First-principles data

At the rVV10 level, SnGe$_3$Se$_4$ (space group P3m1, no. 156) (remark: without LO-TO splitting) shows a maximum zone-center phonon frequency (no LO-TO splitting) of 216 cm^-1.

At the r2SCAN meta-GGA level, Al6PAs5 (space group P3m1) (remark: without LO-TO splitting) shows a maximum zone-center phonon frequency (no LO-TO splitting) of 444 cm^-1.

At the r2SCAN meta-GGA level, Na$_2$Ga$_2$TeSe$_3$ (space group C2, no. 5) (remark: without LO-TO splitting) shows a maximum zone-center phonon frequency (no LO-TO splitting) of 249 cm^-1.

When ZnO (P63mc) is measured, the highest zone-centre phonon is 552 cm⁻¹ (the silent B1 mode, at 10 K, by inelastic neutron scattering, on a single crystal). At the DFT-LDA level, B3 ZnO (-2.4% strain along [110], no Poisson relaxation) (remark: without LO-TO splitting) shows a maximum zone-center phonon frequency (no LO-TO splitting) of 427 cm^-1.

According to r2SCAN meta-GGA, vacancy-ordered double perovskite Cs$_2$TeBr$_6$ (remark: without LO-TO splitting) has a maximum zone-center phonon frequency (no LO-TO splitting) of 188 cm^-1.

At the DFT (PBEsol) level, MgGeP2 (space group I-42d) (remark: without LO-TO splitting) shows a maximum zone-center phonon frequency (no LO-TO splitting) of 380 cm^-1.

According to r2SCAN meta-GGA, Be2Hg4TeSe5 (space group Cm) (-4.5% biaxial strain in the (001) plane, other dimensions held) (remark: without LO-TO splitting) has a maximum zone-center phonon frequency (no LO-TO splitting) of 558 cm^-1.

According to MACE-MPA-0+D3(BJ) (machine-learned potential), Mg$_2$Al$_2$S$_3$Te$_2$ (space group P-3m1, no. 164) (-1.6% biaxial strain parallel to (0001)) (remark: without LO-TO splitting) has a maximum zone-center phonon frequency (no LO-TO splitting) of 558 cm^-1.

According to PET-OMat-S (machine-learned potential), Sc$_2$Co$_4$BCSi$_2$ (space group Amm2, no. 38) (remark: without LO-TO splitting) has a maximum zone-center phonon frequency (no LO-TO splitting) of 538 cm^-1.

According to PET-OMat-S (machine-learned potential), YAlIn$_2$N$_4$ (space group P-42m, no. 111) (remark: without LO-TO splitting) has a maximum zone-center phonon frequency (no LO-TO splitting) of 620 cm^-1.

At the r2SCAN+rVV10 level, NbMnTe$_4$ (space group P2/m, no. 10) (remark: without LO-TO splitting) shows a maximum zone-center phonon frequency (no LO-TO splitting) of 228 cm^-1.

At the DFT (PBEsol) level, CsRb$_3$K$_2$As$_2$ (space group P3m1, no. 156) (remark: without LO-TO splitting) shows a maximum zone-center phonon frequency (no LO-TO splitting) of 126 cm^-1.